CrVO4-type PVO4 (space group Cmcm), spins parallel
functional: SCAN
largest spin moment on one atom: 1.861 μB
experimental value: PVO4 (Cmcm): ordered moment 0.8 μB (for V, 2 K, neutron powder diffraction)

CoFeCl₃I (space group #1)
functional: HSE06
largest spin moment on one atom: 3.584 μB

FeCaCl₅ (space group #15)
functional: PBEsol
remark: not the ground state
largest spin moment on one atom: 3.848 μB

CoCdMgAs₂O₈ (space group #1), (001) in-plane biaxial strain of +0.8%
functional: AM05
largest spin moment on one atom: 2.581 μB

MoNa₃O₄ (space group #121)
functional: LDA
largest spin moment on one atom: 0.600 μB

RuLa₂LiO₆ (space group #14), uniaxial strain ε = -1% along [100]
functional: HSE06
largest spin moment on one atom: 2.121 μB
experimental value: unstrained RuLa2LiO6 (P21/c): ordered moment 2.2 μB (powder, for Ru, neutron diffraction)

RhLi₂Cs₂O₄ (space group #71)
functional: HSE06
largest spin moment on one atom: 0.620 μB

CoBaO₂ (space group #67)
functional: r2SCAN
largest spin moment on one atom: 2.493 μB

AlNiTlF₆ (space group #149), (0001) in-plane biaxial strain of +2.4%
functional: HSE06
largest spin moment on one atom: 1.804 μB
energy relative to the unstrained cell: 5.435 meV/atom
mean in-plane stress, positive in tension: 2.604 GPa

BiMnKCl₆ (space group #149)
functional: TASK
largest spin moment on one atom: 4.619 μB

C₆H₈Cl₆Cu₂N₄ (space group #2), (001) in-plane biaxial strain of -0.8%
functional: HSE06+D3(BJ)
remark: not the ground state
largest spin moment on one atom: 0.638 μB

NiMg₄O₅ (space group #12), parallel magnetic moments
functional: TASK
largest spin moment on one atom: 1.655 μB